We ran r²SCAN on WHf2SiO8 (R3m, rhombohedral) and found that its energy of formation is -2.8 eV/atom. We ran PBE on barium zincate (P3m1, trigonal) (external pressure of 0.5 GPa) and found that its theoretical smallest direct gap is 1.290 eV. We ran PBE+D3(BJ) on Ta2SiS2 (R-3m, rhombohedral) (biaxial ε∥ = -0.5%, (0001) plane) and found that its theoretical band gap is 0.0 eV. We ran PBEsol on 27R-silicon carbide (biaxial ε∥ = -1.2%, (0001) plane) and found that its mean electron mass is 0.39 m_e. When unstrained SiC (α, P63mc) is measured, the electron mass is 0.6 m_e (averaged effective mass). We ran MACE-MPA-0 (machine-learned potential) on CaAl2HfO6 (R32) (at 3 GPa) and found that its volume is 10 Å³/atom. We ran PBE on LuCaBaAsO6 (P4_2/mmc, tetragonal) (biaxial ε∥ = -1%, (001) plane) (remark: doubtful) and found that its hole mass (harmonic mean over directions) is 1.311 m_e and its energy relative to the unstrained cell is 2.895 meV/atom. We ran PBE on vanadium dioxide(R) (initial structure: rutile) and found that its density is 4.612 g/cm³, its mean distance to the nearest neighbour is 1.923 Å, its lattice constant a is 4.586 Å, its lattice constant c is 2.840 Å and its shortest distance from V to another atom is 1.923 Å. As measured, it has a density of 4.65 g/cm³ (tetragonal, theoretical density) and a = 4.54 Å (rutile, X-ray diffraction). We ran rev-vdW-DF2 on orthorhombic NiLi2O2 and found that its volume is 9 Å³/atom. Experimentally, NiLi2O2 (Immm) has a volume of 9.39 Å³/atom (diffraction).